Calculated properties

Within DFT (r2SCAN), monoclinic Bi3O5 [C2/m] is found to have a ρ_calc of 9.04 g/cm³, a formation energy with respect to competing phases of 70 meV/atom, an E_coh of 3.76 eV atom⁻¹ and a total density of states (TDOS) at E_F of 0.10 per eV per atom.
Within Boltzmann equation in r²SCAN, triclinic Ga3N5Sr3 [P-1] is found to have an off-diagonal fraction κ_OD/κ_L at room temperature (BTE, r2SCAN) of 9.38 %, a lattice thermal conductivity anisotropy ratio κ_max/κ_min at room temperature (BTE, r2SCAN) of 1.31, a smallest principal value of the lattice thermal conductivity tensor at room temperature calculated with the r²SCAN functional of 3.29 W m-1 K-1, a mean phonon Γ/ω at room temperature (r2SCAN BTE) of 1.98 % and a direction-averaged lattice contribution to the thermal conductivity at room temperature from Boltzmann transport theory at the r2SCAN level of 3.68 W m-1 K-1.
Nb4NiGe [I422] was studied in DFT (r2SCAN), where its average volume per atom equals 16 Å³ per atom.
Within r²SCAN+rVV10, tetragonal N5Sc4Ti [I4/mmm] is found to have an average volume per atom of 11 Å³ per atom.
Within DFT (r2SCAN), Ti3B4 [Immm] is found to have a ρλ product of 14.2 10⁻¹⁶ Ω m², a ρ × λ (best axis) of 8.6 10⁻¹⁶ Ω m², a ρλ along the worst axis of 21.4 10⁻¹⁶ Ω m² and a current spin polarization P (majority minus minority) of 0.00 %.
Within DFT (r2SCAN), the (110) surface of Mn2Co3Al [Cmmm] is found to have a surface formation energy of 2.5 J/m2.
Within DFT (r2SCAN), rhombohedral F6MgW [R-3] is found to have a ρ_calc of 5.01 g/cm³, a formation energy with respect to competing phases of 60 meV/atom and an E_coh of 4.92 eV atom⁻¹.
Within DFT (r2SCAN), monoclinic GaGe2NaO6 [C2/c] is found to have a lattice thermal conductivity along the a axis at room temperature from the Boltzmann transport equation with r2SCAN of 3.06 W m-1 K-1, a lattice contribution to the thermal conductivity along b at room temperature (Boltzmann transport, r2SCAN meta-GGA) of 3.40 W m-1 K-1, a c-axis κ_lat at room temperature from first-principles Boltzmann transport (r²SCAN) of 4.53 W m-1 K-1, a phonon mean free path at 50% cumulative lattice thermal conductivity at room temperature (BTE, r2SCAN) of 20.5 nm, a direction-averaged phonon thermal conductivity of the isotopically pure crystal at room temperature from the Boltzmann transport equation with r2SCAN of 3.73 W m-1 K-1 and a proportion of heat-carrying phonon scattering due to four-phonon interactions in an r2SCAN BTE calculation at room temperature of 13.9 %.
rhombohedral Bi3MgO6 [R-3] was studied in r²SCAN+rVV10, where its magnetic moment equals 0.1 Bohr magnetons per atom.
Within r²SCAN+U+rVV10, wolframite-type MnMoO4 [P2/c] is found to have a minimum optical vibrational frequency of 105 1/cm.
Within DFT (r2SCAN), orthorhombic Ge3O20Ti7 [Cmmm] is found to have a high-frequency dielectric constant ε_∞ of 6.07, a lowest optical phonon frequency ω_opt(Γ) of -93 1/cm and a highest Γ-point phonon frequency including LO–TO splitting of 816 1/cm.
the tetragonal Li3Mg4Ni (210) surface [P4/mmm] (treated as non-magnetic) was studied in DFT (r2SCAN), where its surface formation energy equals 0.8 J/m2.
trigonal C5V6 was studied in DFT (r2SCAN), where its hyperbolic bandwidth equals 0.00 eV, its C* (CIE L*C*h) equals 7, its L* value equals 78, its redness (a*) equals 0.00, its b* (yellowness/blueness) equals 7 and its minimum plasma energy over polarizations equals 1.76 eV.
YScSi [I4/mmm] was studied in Meep, on r²SCAN, where its extinction ratio of the wire-grid polariser at a wavelength of 248 nm equals 30.7 dB and its transmission of the wire grid at 248 nm equals 44 %.
tetragonal NdSbTe [P4/nmm] was studied in r²SCAN+rVV10, where its ρ_calc equals 7.34 g/cm³, its formation energy with respect to competing phases equals -109 meV/atom and its total density of states (TDOS) at E_F equals 0.19 per eV per atom.
rhombohedral C2NbZr [R-3m] was studied in DFT (r2SCAN), where its rms Fermi velocity equals 7.03 10⁵ m/s.
orthorhombic B4Zr3 [Immm] was studied in DFT (r2SCAN) (remark: the magnetic order is undecided), where its magnetic moment equals 0.0 Bohr magnetons per atom.
Within r²SCAN+rVV10, the tetragonal As4Ga2MgPb (100) surface [I-42m] is found to have a surface formation energy of 0.8 J/m2.
trigonal O6PbTi2 [P-31m] was studied in B3LYP, where its enthalpy of formation equals -2.5 eV atom⁻¹.
Within r²SCAN+rVV10, orthorhombic Er2FeGe4 [Amm2] (remark: 4f levels left out) is found to have a theoretical bandgap energy of 0.0 eV.
Within DFT (r2SCAN), the orthorhombic B4CY2 (112) surface [Immm] is found to have a surface formation energy of 1.5 J/m2.
Within r²SCANh, orthorhombic Ga2S4Sr [Fddd] is found to have a theoretical direct band gap of 3.95 eV, a theoretical band gap in the presence of spin-orbit coupling of 3.92 eV, a ρ_calc of 3.57 g/cm³ and a formation energy with respect to competing phases of -53 meV/atom. Measurements on Ga2S4Sr (Fddd) find a band gap of 4.4 eV (orthorhombic).
Within strained cells' levels (r²SCAN, without spin-orbit coupling), tetragonal AlCuHg2S4 [I-4] (temperature: 600, bands: hse06, carriers: holes, doping: 19) is found to have a DP constant for holes of 1.1 eV.
Within Boltzmann equation in r²SCAN, ZnAl2GeN4 [Pmn21] (temperature: 300) is found to have a direction-averaged lattice contribution to the thermal conductivity at room temperature from Boltzmann transport theory at the r2SCAN level of 73.45 W m-1 K-1, a smallest principal value of the lattice thermal conductivity tensor at room temperature calculated with the r²SCAN functional of 65.0 W m-1 K-1, a lattice thermal conductivity anisotropy ratio κ_max/κ_min at room temperature (BTE, r2SCAN) of 1.21, a mean phonon Γ/ω at room temperature (r2SCAN BTE) of 0.40 % and an off-diagonal fraction κ_OD/κ_L at room temperature (BTE, r2SCAN) of 0.00 %.
Within r²SCAN with the gap of HSE06, with independent particles, rhombohedral Pb2SeTe [R-3m] is found to have a film k at 248 nm of 2.26 and a real part of the film's complex refractive index at 248 nm of 0.75.
Within DFT (r2SCAN), the rhombohedral BaLaMgO6Ru (2-1-13) surface [R3] (remark: may be polar) is found to have a surface formation energy of 1.4 J/m2.
Within DFT (r2SCAN), monoclinic Bi2O6W [C2/m] is found to have a magnetic moment of 0.0 Bohr magnetons per atom.
Within DFT (r2SCAN), the orthorhombic AlIn3Sc2 (131) surface [Cmmm] is found to have a surface formation energy of 1.0 J/m2.
Within Boltzmann equation in r²SCAN, Sr5NbN5 [Pbcm] is found to have an off-diagonal fraction κ_OD/κ_L at room temperature (BTE, r2SCAN) of 16.79 %, a lattice thermal conductivity anisotropy ratio κ_max/κ_min at room temperature (BTE, r2SCAN) of 1.29, a lowest principal lattice thermal conductivity at room temperature from the phonon Boltzmann equation with r2SCAN force constants of 2.32 W m-1 K-1, a mode-averaged phonon linewidth normalized by frequency at room temperature with the r2SCAN meta-GGA of 2.7 % and a lattice thermal conductivity (κ_xx + κ_yy + κ_zz)/3 at room temperature in r2SCAN of 2.59 W m-1 K-1.
orthorhombic Ce2K2Se5 [Cmce] was studied in DFT (r2SCAN), where its absorption length at 30.4 nm (TDDFT) equals 53.2 nm, its absorption length at 58.4 nm (TDDFT) equals 15.5 nm, its reflectance at a wavelength of 30.4 nm from time-dependent density functional theory equals 0.65 % and its reflectance at a wavelength of 58.4 nm from time-dependent density functional theory equals 3 %.
Cu2ZnGeTe4 [I-42m] (temperature: 300) was studied in Boltzmann equation in the hybrid HSE06 (remark: k-mesh untested), where its orientationally averaged κ_ph at room temperature from the BTE with HSE06 force constants equals 8.10 W m-1 K-1, its κ_L along the lowest-κ direction at room temperature (HSE06, BTE) equals 6.95 W m-1 K-1 and its highest-to-lowest directional ratio of lattice thermal conductivity κ_l at room temperature obtained by solving the BTE with HSE06 equals 1.25. Measurements on it find a thermal conductivity of 3.8 W/(m K) (295 K, less the electrons' part, room-temperature lattice conductivity).
Within hybrid DFT (HSE06), triclinic CuF6Pt [P-1] is found to have a theoretical bandgap energy of 3.5 eV.